We ran DFT-PBEsol on W2S3Se [P3m1] and found that its computed energy band gap is 0.76 eV.

We ran HSE06+D4 on monoclinic MgO8Zn7 [Pm] (+1.6% uniaxial strain along [010], other dimensions held) and found that its computed energy band gap is 2.62 eV.

We ran DFT (r2SCAN) on monoclinic GeHfSi7Ti7 [Pm] (+1.5% biaxial strain in the (001) plane) and found that its computed energy band gap is 0.00 eV.

When monoclinic I6K5Rb [C2/m] is calculated with DFT-PBEsol, the computed energy band gap is 3.87 eV.

When vacancy-ordered double perovskite cesium hexachloroplumbate(IV) [Fm-3m] (at 1.5 GPa) is calculated with hybrid DFT (HSE06), the computed energy band gap is 2.26 eV.

We ran DFT-PBE on a two-dimensional (2D) nanosheet of silver(I) bromide and found that its computed energy band gap is 1.94 eV.

We ran DFT (LDA) on cubic STO [Pm-3m] (+0.8% biaxial strain in the (001) plane) and found that its computed energy band gap is 1.76 eV. In experiments on unstrained SrTiO3 (Pm-3m), the band gap is 3.1 eV (powder, diffuse reflectance).

We ran DFT-PBEsol on Ba3ZrSn2O9 [P4/mmm] and found that its computed energy band gap is 1.60 eV.

We ran B3LYP on monoclinic silicon disulfide [P21/c] (+1.5% biaxial strain in the (100) plane) and found that its computed energy band gap is 4.52 eV.

We ran DFT-PBEsol on tetragonal Cu2HfO4V [P4/mmm] (at 4 GPa) and found that its computed energy band gap is 0.00 eV.

When tetragonal O6SnSr2Ti [P4/mmm] is calculated with hybrid DFT (HSE06), the computed energy band gap is 4.41 eV.

We ran WC on orthorhombic HfO8TaTi2 [Imm2] (on the lattice of HfTi2VO8) and found that its computed energy band gap is 0.00 eV.

We ran GW (G₀W₀@PBE) on 4H-silicon carbide and found that its computed energy band gap is 3.07 eV. Experiment gives it a band gap of 3.23 eV (4H, approximate).

When orthorhombic O4SiSn [Cmmm] (+2% biaxial strain in the (001) plane, other dimensions held) is calculated with DFT-PBEsol, the computed energy band gap is 1.62 eV.

When tetragonal MgO6SrTi2 [I4mm] is calculated with PBEsol0, the computed energy band gap is 4.96 eV.

When gallium(III) nitride (+2.4% biaxial strain in the (11-20) plane, other dimensions held) is calculated with PBE0@PBE, the computed energy band gap is 3.35 eV. In the lab, unstrained GaN (2H, P63mc) shows a band gap of 3.44 eV (direct).

When orthorhombic Mo3PtTe8 [Pmm2] is calculated with rVV10, the computed energy band gap is 0.00 eV.

When tetragonal Ag2GaInS4 [I-4] is calculated with HSE06@PBE, the computed energy band gap is 1.75 eV.

We ran TPSS on rhombohedral Al2BaHfO6 [R32] and found that its computed energy band gap is 3.34 eV.

We ran RPBE on trigonal antimony(III) oxide [P-3m1] (at 3 GPa) and found that its computed energy band gap is 0.46 eV. In the lab, Sb2O3 (Fd-3m) at ambient pressure shows an optical gap of 4.0 eV (roughly, for indirect transitions, at an unstated temperature, by optical measurements).

We ran DFT-PBE on RuCuAl2 [Amm2] (-3% biaxial strain in the (001) plane) and found that its computed energy band gap is 0.00 eV.

When trigonal As2Ga3P [P3m1] is calculated with HSEsol, the computed energy band gap is 1.68 eV.

We ran hybrid DFT (HSE06) on a two-dimensional (2D) nanosheet of SeTaTe and found that its computed energy band gap is 0.00 eV.

When μ-Co6Nb7 (+2% biaxial strain in the (0001) plane) is calculated with DFT (r2SCAN), the computed energy band gap is 0.00 eV.